DFT results

Q: What does r²SCAN give for LaNbO3 [Pm-3m, No. 221]?
A: The DOS near E_F (about ±0.2 eV) is 0.475 states/eV per atom, the G_H is 35.95 GPa, the aggregate Young's modulus Y (VRH) is 101.7 GPa, the elastic stiffness coefficient c11 is 354.3 GPa, the elastic stiffness coefficient c12 is 122.2 GPa and the elastic stiffness coefficient c44 is 11.79 GPa.

Task: estimate the GGA-PBE result for ordered Ge0.8Si0.2 [C2/m, No. 12] (remark: doubtful: the gap is so narrow that the bands may be inverted).
Answer: m_h* (harmonic average over directions) 0.041 mₑ

Task: estimate the PET-OMat-S (machine-learned potential) result for SnWO5 [Pm, No. 6] (at p = 10 GPa).
Answer: volume 12.9 Å³/atom

Q: What does r²SCAN give for Ag3Co3Sn2 [P4mm, No. 99]?
A: The magnetic moment per atom is 0.60 μB per atom.

Task: estimate the MACE-MPA-0 (machine-learned potential) result for MgPb4SSe4 [I4mm, No. 107] ((110)-plane biaxial strain: +1.6%).
Answer: volume 29.0 Å³/atom

Task: estimate the LDA result for SnGeSi2O8 [C2] (+2.4% biaxial strain in the (100) plane) (remark: doubtful: it relaxed to a cell whose proportions differ from the given one's by over 8%).
Answer: electron effective mass 0.53 mₑ

Q: What does GGA-PBE give for Ge7C [P3m1]?
A: The lowest zone-center optical phonon frequency (negative if imaginary) is 50.47 cm⁻¹.

Task: estimate the GGA-PBEsol result for MnCdTe2 [R3m] (on the lattice of MnHgTe2).
Answer: largest single-site spin moment (m_max) 4.257 Bohr magnetons

Task: estimate the GGA-PBEsol result for CsH2PO4 [P21/m] (-4.5% uniaxial strain along [001], other dimensions held) (remark: without LO-TO splitting).
Answer: highest phonon wavenumber at q = 0 (without LO–TO splitting) 2462 cm⁻¹
When unstrained CsH2PO4 (P21) is measured, the highest zone-centre phonon is 2680 cm⁻¹ (80 K, Raman).

Task: estimate the GGA-PBE result for IrMn [P4/mmm] (+3% uniaxial strain along [110], other dimensions held) (remark: doubtful).
Answer: largest single-site spin moment (m_max) 1.343 Bohr magnetons

Task: estimate the LDA result for SrC2-II [C2/c, No. 15] (-3% strain along [001], no Poisson relaxation).
Answer: calculated band-gap energy 1.72 eV

Q: What does GGA-PBEsol give for LuGaPAs [Pmm2, No. 25] ((010)-plane biaxial strain: +0.8%) (remark: without LO-TO splitting)?
A: The highest phonon wavenumber at q = 0 (without LO–TO splitting) is 310 cm⁻¹.

Task: estimate the PET-MAD-S 1.6 (machine-learned potential) result for MgScS2I [I-4m2, No. 119].
Answer: bulk modulus K 52 GPa

Task: estimate the GGA-PBEsol result for vacancy-ordered double perovskite Cs2SnBr6 [Fm-3m, No. 225].
Answer: enthalpy of formation -1.43 eV/atom

Q: What does GGA-PBEsol give for Pb2ZrTiO6 [I4mm] (+1.5% biaxial strain in the (001) plane)?
A: The calculated direct gap E_g,dir is 2.447 eV.

Q: What does SevenNet-l3i5 (machine-learned potential) give for ordered Sn0.5Ge0.5 [Imm2, No. 44]?
A: The volume is 29.3 Å³/atom.